First-principles data

Compound	Space group	Case	Functional	Volume [A^3/atom]	experiment
ZrO2	Pca21	+1.2% uniaxial strain along [001]	PBEsol	11	unstrained ZrO2 (Pca21): volume = 11.28 Å³/atom (diffraction)
InSb	R3̄m, no. 166	at a pressure of 2 GPa	BLYP	30	InSb (F-43m) at ambient pressure: volume = 33.98 Å³/atom (diffraction)
Lu₂La₂Ge₃	P6̄m2, no. 187	at a pressure of 1.5 GPa	PET-OMAD-S (machine-learned potential)	30	-
BiCuNa₂F₆	P4/mmm, no. 123	-	PBE	18	-